Calculated properties

Task: estimate the r2SCAN result for tetragonal TaLu₂NaO₄F₄ (space group I4̄).
Answer: calculated bandgap energy 5.89 eV

Task: estimate the HSE06 result for cubic Ar₂YInF₆ (space group Fm3̄m).
Answer: calculated bandgap energy 8.05 eV

Task: estimate the r2SCAN result for orthorhombic FeSeI (space group I2₁2₁2₁).
Answer: calculated bandgap energy 0.61 eV

Q: What does HSE06 give for beta-BiAgSe₂?
A: The calculated bandgap energy is 0.72 eV.
Measurements on BiAgSe2 (P-3m1) find a band gap of 0.6 eV (at an unstated temperature).

Q: What does DD-RSH-CAM with spin-orbit coupling give for rhombohedral InKS₂ (space group R3̄m)?
A: The calculated bandgap energy is 3.53 eV.

Task: estimate the r²SCAN+rVV10 result for SrCeF6 (space group Amm2).
Answer: calculated bandgap energy 1.65 eV

Q: What does PBE give for orthorhombic Os₃LuB₂ (space group Imma) (non-spin-polarized)?
A: The calculated bandgap energy is 0.00 eV.
Experimentally, Os3LuB2 (CaCu5 type, P6/mmm) has a band gap of 0 eV (a metal, no gap).

Q: What does HSE06 give for rhombohedral Ba₄P₂Te (space group R3̄m)?
A: The calculated bandgap energy is 1.92 eV.

Q: What does r2SCAN give for orthorhombic SnZnCs₂ (space group Pmma)?
A: The calculated bandgap energy is 0.09 eV.

Task: estimate the PBE result for tetragonal Pa₂MgO₆ (space group P4₂/mnm).
Answer: calculated bandgap energy 3.11 eV

Q: What does HSE06 give for PbWO4 (space group Cmc21)?
A: The calculated bandgap energy is 2.74 eV.
When PbWO4 (I41/a) is measured, the optical gap is 4.3 eV (exciton peak from polarized reflectivity).

Q: What does r2SCAN give for La3OsIr2Ga3 (space group P-62m)?
A: The calculated bandgap energy is 0.00 eV.

Task: estimate the r²SCAN0 result for ScInF6 (space group R-3).
Answer: calculated bandgap energy 9.81 eV

Q: What does r²SCAN+rVV10 give for triclinic BiGdI₅Br (space group P1)?
A: The calculated bandgap energy is 2.61 eV.

Task: estimate the HSE06 result for orthorhombic ThTl₂OF₄ (space group Amm2).
Answer: calculated bandgap energy 3.53 eV

Q: What does r2SCAN give for monoclinic VMnO₄ (space group P2₁/c)?
A: The calculated bandgap energy is 0.00 eV.

Task: estimate the DD-r²SCANH with spin-orbit coupling result for hexagonal NbKSe₂ (space group P6₃/mmc).
Answer: calculated bandgap energy 1.39 eV

Task: estimate the HSE06 result for orthorhombic PdK₂Sb₂ (space group Cmcm).
Answer: calculated bandgap energy 1.20 eV

Task: estimate the r2SCAN result for MnFe2B3 (space group P21/c).
Answer: calculated bandgap energy 0.00 eV

Q: What does HSE06 give for K2AuAsS4 (space group P21/m)?
A: The calculated bandgap energy is 1.78 eV.

Q: What does an optimally tuned hybrid with spin-orbit coupling give for tetragonal TiBaN₂ (space group I4̄2d)?
A: The calculated bandgap energy is 2.65 eV.

Task: estimate the HSE06 result for monoclinic WLaBaLiO₆ (space group P2₁).
Answer: calculated bandgap energy 4.75 eV

Q: What does r2SCAN give for rhombohedral Zn₄Li₆O₇ (space group R3)?
A: The calculated bandgap energy is 2.77 eV.

Task: estimate the r²SCAN+rVV10 result for triclinic S₄F₅N₃ (space group P1).
Answer: calculated bandgap energy 2.53 eV

Task: estimate the PBE result for Be2B (space group P-62m).
Answer: calculated bandgap energy 0.00 eV

Q: What does HSEsol give for orthorhombic AuNa₂Sb (space group Cmcm)?
A: The calculated bandgap energy is 0.59 eV.

Task: estimate the HSE06 result for CsPbTaO4 (space group Cm).
Answer: calculated bandgap energy 3.75 eV

Task: estimate the r²SCAN+rVV10 result for AlMo₂C MAX phase (space group P6₃/mmc).
Answer: calculated bandgap energy 0.00 eV

Task: estimate the HSE06 result for monoclinic Sc₂SbS₃I₃ (space group P2₁/m).
Answer: calculated bandgap energy 1.96 eV

Task: estimate the r2SCAN result for hexagonal Co₃LuB₂ (space group P6/mmm).
Answer: calculated bandgap energy 0.00 eV
Experiment gives it a band gap of 0 eV (a metal, no gap).

Q: What does HSE06 give for hexagonal MgRbCl₃ (space group P6₃/mmc)?
A: The calculated bandgap energy is 6.45 eV.

Task: estimate the HSE06 result for monoclinic NbSeBr₃ (space group P2/c).
Answer: calculated bandgap energy 1.76 eV